{"formula": "monoclinic MnS6F2", "sg": "C2/m, #12", "case": "spins alternating (010) planes", "xc": "DD-r2SCANH", "computed band gap [eV]": 3.02}
{"formula": "orthorhombic LiTaS3", "sg": "Pnma, #62", "xc": "HSE06 hybrid DFT", "computed smallest direct gap [eV]": 0.956}
{"formula": "monoclinic NaInCr2O8", "sg": "C2/m, #12", "xc": "r2SCAN meta-GGA", "formation energy [eV per atom]": -1.84}
{"formula": "cubic Mn23C6", "sg": "Fm-3m, #225", "case": "at 1.5 GPa", "xc": "DFT (PBEsol)", "remark": "doubtful", "volume [Å³ per atom]": 9.2, "observed": "Mn23C6 (Fm-3m) at ambient pressure: volume 10.25 Å³/atom (298 K, diffraction)"}
{"formula": "monoclinic C6H6N2O4Se", "sg": "Cc, #9", "case": "on the lattice of C6H6N2O4S", "xc": "AK13", "computed smallest direct gap [eV]": 3.148}
{"formula": "trigonal In3Al3P2As4", "sg": "P3m1, #156", "xc": "HSE06 hybrid DFT", "onset of strong absorption (10 per μm) [eV]": 2.704, "reflectance at 589 nm [%]": 29.53, "refractive index at 589 nm": 3.373, "extinction coefficient at 589 nm": 0.148, "refractive index at 193 nm": 1.560, "extinction coefficient at 193 nm": 2.806}
{"formula": "rhombohedral Al4Si3GeO14", "sg": "R-3m, #166", "xc": "HSE06 hybrid DFT", "computed band gap [eV]": 4.41}
{"formula": "orthorhombic NiGe", "sg": "Pnma", "case": "+2% biaxial strain in the (001) plane, other dimensions held", "xc": "DFT-LDA", "computed band gap [eV]": 0.00}
{"formula": "trigonal Ba2MgS3", "sg": "P-3m1, #164", "xc": "GLLB-SC", "hole mass (harmonic mean over directions) [m_e]": 0.650}
{"formula": "monoclinic In3PAs2", "sg": "Cm, #8", "xc": "GW (G₀W₀@r2SCAN)", "remark": "doubtful: the k-mesh, or the interpolation on it, may be too coarse", "computed band gap [eV]": 0.53, "observed": "In3PAs2 (alloy, F-43m): band gap 0.7 eV (0 K, transmission edge and photoluminescence)"}
{"formula": "triclinic C10H16N2S2", "sg": "P-1, #2", "case": "at 1 GPa", "xc": "HSE06+D3", "computed band gap [eV]": 3.46}
{"formula": "orthorhombic Sr3SiO", "sg": "Pnma, #62", "case": "+2.4% biaxial strain in the (001) plane", "xc": "MACE-MPA-0 (machine-learned potential)", "volume [Å³ per atom]": 26.5, "observed": "unstrained Sr3SiO (Pnma): volume 25.54 Å³/atom (diffraction)"}
{"formula": "orthorhombic Mo4Cu3", "sg": "Fmmm, #69", "xc": "PET-OMAD-S (machine-learned potential)", "volume [Å³ per atom]": 13.7}
{"formula": "tetragonal BaIn6Si2", "sg": "P4/mmm, #123", "xc": "PET-OMAD-S (machine-learned potential)", "formation energy [eV per atom]": -0.10}
{"formula": "orthorhombic Cs4Ge2Cl4IBr3", "sg": "Amm2, #38", "xc": "MACE-MPA-0 (machine-learned potential)", "formation energy [eV per atom]": -1.52}
{"formula": "cubic HfPdCdAl", "sg": "F-43m, #216", "xc": "HISS", "bulk modulus [GPa]": 134}
{"formula": "trigonal VPt2Te6", "sg": "P-3m1, #164", "xc": "TM", "density of states within about 0.2 eV of the Fermi level [states/eV per atom]": 0.498, "spin polarisation near the Fermi level [%]": 62.91, "largest spin moment on one atom [μB]": 1.850}
{"formula": "cubic LaPd5", "sg": "F-43m, #216", "xc": "SevenNet-0 (machine-learned potential)", "lowest optical phonon at the zone centre (negative if imaginary) [cm⁻¹]": 30.14}
{"formula": "cubic AuSbAs", "sg": "P213, #198", "xc": "DFT (PBEsol)", "density of states within about 0.4 eV of the Fermi level [states/eV per atom]": 0.394}
{"formula": "monoclinic SnHg5S3TeSe2", "sg": "Cm, #8", "xc": "PET-OMat-S (machine-learned potential)", "remark": "without LO-TO splitting", "highest zone-center phonon frequency [cm⁻¹]": 310}
{"formula": "rhombohedral HfSTe", "sg": "R-3m, #166", "xc": "optB88-vdW", "density of states within about 0.2 eV of the Fermi level [states/eV per atom]": 0.208}
{"formula": "rhombohedral Ti3Ag3Co2", "sg": "R-3m, #166", "case": "on the lattice of Ti3Ag3Pt2", "xc": "r2SCAN meta-GGA", "mean distance to the nearest neighbour [Å]": 2.840, "mean distance from the Co site to its 12 nearest neighbours [Å]": 2.844}
{"formula": "EuAgSF", "sg": "P4/nmm", "xc": "r2SCAN meta-GGA", "remark": "doubtful: the average over energy may be far from the value at the Fermi level itself, and can even change the other way", "density of states within about 0.2 eV of the Fermi level [states/eV per atom]": 1.895}
{"formula": "tetragonal lanthanum nickel borocarbide (LaNi2B2C)", "sg": "I4/mmm, #139", "xc": "PBEsol+DMFT", "computed band gap [eV]": 0.00}